## LiZnN (F-43m), (110) surface, 10.3 Å film
HSE06@PBE results
calculated smallest direct gap: 1.687 eV
measured: bulk LiZnN (F-43m): band gap = 1.98 eV (photoacoustic spectroscopy)

## L10 CoPt (P4/mmm)
DFT (PBE) results
lattice constant a: 2.690 Å
lattice constant c: 3.728 Å
density: 15.63 g/cm³
mean distance to the nearest neighbour: 2.663 Å
shortest distance between two atoms: 2.663 Å
measured: a = 2.691, c = 3.684 Å (diffraction); CoPt (phase not stated): density = 15.74 g/cm³ (annealed, partially ordered)

## zinc-blende SiGe
WC results
remark: doubtful: it includes the strain energy of another functional's geometry
formation energy: 0.02 eV per atom

## Al₅GaN₄P₂ (P31m), Pb replacing Al (3-fold site), 20% Pb substitution
r2SCAN meta-GGA results
remark: doubtful
net spin moment of the cell: 0.500 μB
largest spin moment on one atom: 0.054 μB

## Ga₃Al₃As₃SbP₂ (P31m)
PBEsol0 results
calculated band gap: 2.53 eV

## Mg₂SnS₃ (Immm), neutral S vacancy (site 2 of 2), 30-atom supercell
DFT (PBEsol) results
calculated widest gap near the Fermi level: 0.335 eV
calculated gap between filled and empty levels: 0.335 eV

## Ag, (111) film, about 12 Å thick, with Au for the outermost Ag
revPBE results
density of states within about 0.2 eV of the Fermi level: 0.288 states/eV per atom

## PbSn(112̄0) slab (R3̄m), 10.2 Å thick layer
DFT (PBE) results
density of states within about 0.2 eV of the Fermi level: 0.545 states/eV per atom

## Al₂CO (R3m)
r2SCAN meta-GGA results
remark: doubtful: it includes the strain energy of another functional's geometry
formation energy: -1.24 eV per atom

## Cd2ZnS3 (P3m1), (11-20) surface, 8.1 Å film
DFT (PBE) results
electron affinity: 4.20 eV

## Fe, (001) film, about 7 Å thick, with titanium in place of the outermost iron
DFT (PBEsol) results
remark: doubtful
net magnetic moment: 0.83 μB per atom

## Ge₂Si (I4/mmm), sheet, 1L
r2SCAN meta-GGA results
work function: 4.50 eV

## spinel CdGa2O4 (Fd-3m)
r2SCAN meta-GGA results
lattice constant a: 8.640 Å
measured: a = 8.59 Å (spinel)

## PtPdGeSi (Pmn21)
DFT (PBE) results
density of states within about 0.2 eV of the Fermi level: 0.255 states/eV per atom

## SrBiO₂Cl(100) slab (Cmcm), 8.5 Å thick layer
r2SCAN+D3(BJ) results
remark: doubtful: it includes the strain energy of another functional's geometry
surface energy: 1.16 J/m²

## HfTe2 (P-3m1), neutral O interstitial, 27-atom cell, Hf-rich
MACE-MPA-0 (machine-learned potential) results
remark: doubtful: it includes the strain energy of another functional's geometry
formation energy: -2.26 eV